Calculated properties

PBEsol run on (100) Cs₂VF₄ surface (space group I4/mmm), film thickness 4.2 Å (remark: not the ground state) finished: magnetization M = 0.43 μ_B/atom
PET-OMat-S (machine-learned potential) run on LaCeNi₂Bi₂ (space group P4̄m2) finished: atomic volume = 24.7 Å³/atom
PBEsol run on β-germanium nitride (space group P6₃/m), Ni_Ge, 1 out of 18 (remark: doubtful: the cell isn't fully relaxed) finished: energy of substitution = 3.94 eV
rVV10 run on In4S3Se3 (space group Pm), sheet, 1 layer (remark: doubtful) finished: electron affinity = 4.86 eV
HSE06 run on Co₃Pt₂Ni₄, (100) surface slab, ~11 Å thick, indexed on the ordered crystal's axes, outermost Ni replaced by Fe (remark: doubtful) finished: work function φ = 4.17 eV
HSE06 run on YbMnSb₂ (space group P4/nmm), Fe_Mn, 1 out of 8 (remark: 4f levels left out) finished: computed occupied-unoccupied gap = 0.000 eV
HSE06 run on (100) Ga₈Al₃ surface (space group C2/m), film thickness 8.5 Å finished: computed bandgap energy = 0.00 eV
PET-OMAD-S+D3(BJ) (machine-learned potential) run on Hf4SnS10 (space group C2/m), sheet, 2 layers finished: cleavage energy Ecl = 0.64 J/m²
PET-MAD-S 1.6 (machine-learned potential) run on B₅P₂AsSb₂ (space group P1) finished: ΔHf = -0.03 eV per atom
rVV10 run on HfSeTe (space group Cm), neutral Hf_Te (site 3 of 3), 27-atom cell, chemical potentials of the pure elements finished: formation energy E_f = 3.17 eV
r2SCAN run on InAl₂P₂As (space group Cm), neutral As_P (next to 3 Al and 1 In), supercell size: 36 atoms finished: average outward breathing displacement of the defect's nearest neighbours = 0.058 Å, maximum host-atom displacement Δr_max = 0.060 Å
r2SCAN run on (110) Ti₅WMn₄ surface (space group P4/mmm), film thickness 6.3 Å (remark: doubtful) finished: work function φ = 4.47 eV
r2SCAN run on stannite Cu₂ZnSiTe₄, Au_Si, 1 out of 4 finished: unit cell dimension a = 6.003 Å, c-axis length = 11.86 Å, ⟨d⟩ from the doped site to its 4 NNs = 2.671 Å, atomic volume change ΔΩ/Ω0 = 0.454 %
r2SCAN run on TaCu₂ (space group P6/mmm) finished: atomic volume = 13.5 Å³/atom
HSE06 run on (110) zinc metavanadate surface (space group Amm2), film thickness 3.7 Å finished: computed bandgap energy = 4.21 eV; vs expt.: bulk ZnV2O6 (C2/m): band gap = 2.09 eV (powder, diffuse reflectance)
PBEsol run on gadolinium diboride, (112̄0) surface slab, ≈8 Å thick, Gd → Hf substitution at the outermost Gd sites finished: work function φ = 4.18 eV
vdW-DF-C09 run on (001) LaIrIn₄ surface (space group Pmma), film thickness 22.3 Å finished: N(E) within ~0.2 eV of EF = 0.328 states/eV per atom
r2SCAN run on LuSc₃HfN₄ (space group Cm) finished: ρ = 7.557 g/cm^3, average distance from each atom to its closest neighbor = 2.184 Å, unit cell dimension a = 10.19 Å, cell length b = 4.583 Å, c-axis length = 7.198 Å, angle between the a and c axes of the conventional cell = 134.6 °
LDA run on AgSn₅ (space group Fmmm), neutral V_Ag, supercell size: 24 atoms finished: N(E) within ~0.4 eV of EF = 0.453 states/eV per atom
PET-MAD-S 1.6+D3(BJ) (machine-learned potential) run on Ba2CaS3 (space group Immm) finished: ΔHf = -2.51 eV per atom
vdW-DF2 run on SrBi₂O₄ (space group C2/m), Lu_Sr, 1 out of 4 (remark: doubtful: it includes the strain energy of another functional's geometry) finished: energy of substitution = -0.69 eV
PBEsol run on Ca₃STe₂ (space group P3̄m1), neutral Caᵢ, supercell size: 24 atoms finished: computed maximum gap around the Fermi energy = 1.319 eV, computed occupied-unoccupied gap = 0.000 eV
LDA run on MgGaNO (space group Pca21), (100) surface, 11.2 Å film (remark: doubtful: it includes the strain energy of another functional's geometry) finished: surface energy = 1.72 J/m²
HSE06+D3 run on SnPtS4 (space group P2/m) finished: computed bandgap energy = 1.98 eV